Simulation summary

[DFT (PBE)] Li3SnC2 (Imm2): lattice constant a = 4.204 Å, lattice constant b = 5.717 Å, lattice constant c = 17.37 Å, density = 2.602 g/cm³, mean distance to the nearest neighbour = 1.939 Å, shortest distance from Li to its first shell of neighbours = 2.088 Å
[DFT (PBE)] TaCu (R-3m): volume = 16 Å³ per atom
[DFT (PBE)] ordered Sc0.8Al0.1In0.1N (R-3m), pressure: 3 GPa: change in volume = -1.452 %
[r2SCAN meta-GGA] AlGa2Sb3 (P3m1): elastic Debye temperature = 276.5 K
[PET-MAD-S 1.6 (machine-learned potential)] Ga2InP2As (Imm2), -1.6% uniaxial strain along [100]: volume = 23 Å³ per atom
[DFT (PBEsol)] iron telluride (FeTe) (Cmcm) (remark: not the ground state): density = 8.744 g/cm³, mean distance to the nearest neighbour = 2.609 Å, lattice constant a = 3.881 Å, lattice constant b = 6.817 Å, lattice constant c = 5.268 Å, mean distance from the Fe site to its 8 nearest neighbours = 2.618 Å [measured: FeTe (P4/nmm): density 6.8 g/cm³]
[DFT (PBEsol)] tetragonal perovskite PbVO3: calculated band gap = 0.2 eV
[MACE-MPA-0 (machine-learned potential)] Al2PSb (R3m), -1% biaxial strain in the (0001) plane: volume = 24 Å³ per atom
[PW91] SrTl (Pm-3m): density of states within about 0.2 eV of the Fermi level = 0.589 states/eV per atom, mean Fermi velocity = 7.717 10⁵ m/s
[DFT (PBEsol)] Fe3Co3Mg2C2 (P4mm), -0.5% axial strain in the [110] direction: volume = 11 Å³ per atom
[rev-vdW-DF2] ordered SnS0.5Se0.5 (Amm2), -1.5% (001) biaxial strain: longest distance from Se to its first shell of neighbours = 2.925 Å, strain normal to the (001) plane = 0.504 %
[SevenNet-0 (machine-learned potential)] CO2 (Pna21): volume = 8 Å³ per atom [measured: CO2 (Pa-3): volume 14.82 Å³/atom (150 K, diffraction)]
[DFT-LDA] TiSSe (P3m1) (remark: without LO-TO splitting): highest zone-center phonon frequency = 362 cm⁻¹
[DFT (PBEsol)] Ba2TaIrO6 (P4/mmm): volume = 13 Å³ per atom
[DFT (PBE)] cubic perovskite CsHgCl3, +1.5% axial strain in the [110] direction: volume = 32 Å³ per atom [measured: unstrained CsHgCl3 (Pm-3m): volume 32.20 Å³/atom (diffraction)]
[MACE-MPA-0 (machine-learned potential)] In6AlAs7 (Cm) (remark: without LO-TO splitting): highest zone-center phonon frequency = 328 cm⁻¹
[DFT (PBEsol)] InAlAsSb (Pmm2): volume = 23 Å³ per atom
[DFT (PBE)] Mg3Zn2O5 (I4/mmm): mean electron effective mass = 0.25 electron masses
[DFT (PBEsol)] TiWC (P3m1), +2% (10-10) biaxial strain: volume = 13 Å³ per atom
[DFT (PBEsol)] CsBaClBr2 (P4/mmm) (remark: doubtful: it includes the strain energy of another functional's geometry): formation energy = -2.2 eV per atom
[DFT (PBEsol)] cerium monotelluride (CeTe) (Fm-3m): density of states within about 0.2 eV of the Fermi level = 3.831 states/eV per atom, mean Fermi velocity = 1.000 10⁵ m/s, spin polarisation near the Fermi level = 73.97 %, largest spin moment on one atom = 0.777 μB [measured: ordered moment 0.3 μB (for Ce)]
[r2SCAN meta-GGA] In2GaAlS5O (Cm), -2.4% axial strain in the [010] direction: longest distance from S to its first shell of neighbours = 2.808 Å, mean transverse strain = 0.571 %
[DFT (PBEsol)] B2 WMo (Pm-3m), -3% uniaxial strain along [111]: lowest optical phonon at the zone centre (negative if imaginary) = 183.6 cm⁻¹
[r2SCAN meta-GGA] Al2NP (P3m1), strained +4.5% in shear between [0001] and [1-100] (remark: without LO-TO splitting): highest zone-center phonon frequency = 665 cm⁻¹